Calculated properties

formula  space group  system  method  remark  result  experiment
nickel palladium oxide NiPd<sub>2</sub>O<sub>4</sub>  Cmmm, no. 65  -  RPA@r²SCAN  doubtful: the cell and its end members may not have kept one structure  alloy formation enthalpy from the Cmmm parent compounds Ni<sub>3</sub>O<sub>4</sub> and Pd<sub>3</sub>O<sub>4</sub> 3.268 meV atom⁻¹  -
hafnium oxide HfO<sub>2</sub>  P4<sub>2</sub>/nmc, no. 137  shear strain of +5.4% between the [001] and [110] directions  MS-B86bl  -  calculated lowest direct band-gap energy E<sub>dir</sub> 5.094 eV  unstrained HfO2 (monoclinic, P21/c): smallest direct gap = 5.61 eV (powder, 300 K, diffuse reflectance)
intermetallic Au<sub>2</sub>SnBi<sub>2</sub>  P2<sub>1</sub>/m, no. 11  -  HISS  -  calculated bandgap 0.0 eV  -
sodium manganese selenide NaMnSe<sub>2</sub>  I-4m2, no. 119  -  vdW-DF-cx  -  near-Fermi-level density of states (DOS, window half-width ≈ 0.2 eV) 0.374 states/eV per atom; average v<sub>F</sub> 3.658 10⁵ m/s; spin polarization near the Fermi level 100 %; maximum atom-resolved spin moment 3.746 Bohr magnetons  -
CaGa<sub>2</sub>Se<sub>2</sub>Te<sub>2</sub>  Cccm, no. 66  -  r2SCAN meta-GGA  -  mass per unit volume 4.867 g/cc; average nearest-neighbour interatomic distance 2.603 Å; a 6.557 Å; b lattice parameter 10.91 Å; unit cell dimension c 11.30 Å; mean bond length between the Ca site and its 8 nearest neighbours 3.295 Å  -
elpasolite Cs<sub>2</sub>KAlF<sub>6</sub>  Fm-3m, no. 225  -  PBEsol+D3(BJ)  -  calculated lowest direct band-gap energy E<sub>dir</sub> 6.657 eV  -
SrTiGe  P4/nmm  -  DFT (PBEsol)  -  v<sub>t</sub> (polycrystal) 2.157 km/s; Θ<sub>D</sub> (elastic) 236.9 K  -
YSeO<sub>3</sub>F  P2<sub>1</sub>/m, no. 11  [100] axis strained uniaxially by +0.75%  HSE06 hybrid DFT  -  calculated lowest direct band-gap energy E<sub>dir</sub> 5.609 eV  -
magnesium palladium telluride MgPd<sub>5</sub>Te  P4/mmm, no. 123  -  MS-B86bl  -  average volume per atom 17 Å3/atom  -
Pb<sub>2</sub>SeBr<sub>2</sub>  R-3m, no. 166  -  rVV10  -  bulk elastic modulus 25 GPa  -
La3AlO  Pm-3m  -  r²SCAN-L  -  calculated bandgap 0.0 eV  -
zinc copper arsenide Zn<sub>2</sub>CuAs  Fm-3m, no. 225  -  SCAN  -  calculated bandgap 0.0 eV  -
Pb<sub>5</sub>C<sub>4</sub>Ge  I-4m2, no. 119  (001) plane strained biaxially by -0.5%  HSE06 hybrid DFT  -  calculated bandgap 0.0 eV  -
hafnium titanium carbide HfTi<sub>2</sub>C<sub>2</sub>  R-3m, no. 166  -  DFT (PBEsol)  -  elastic stiffness coefficient c<sub>33</sub> 279.0 GPa; elastic stiffness coefficient c<sub>44</sub> 25.81 GPa; direction-averaged ω<sub>p</sub> 3.143 eV; free-carrier plasma energy in the ab plane 3.448 eV; intraband plasma energy for polarisation parallel to the c axis 2.419 eV; directionally averaged resistivity–mean free path product 17.63 10⁻¹⁶ Ω m²  -
intermetallic NiRu<sub>3</sub>Co<sub>4</sub>  C222, no. 21  -  r2SCAN meta-GGA  -  ΔH<sub>f</sub> 0.2 eV atom⁻¹  -
Ti4N4At3Br  Fmm2  -  rVV10  -  ΔH<sub>f</sub> -1.3 eV atom⁻¹  -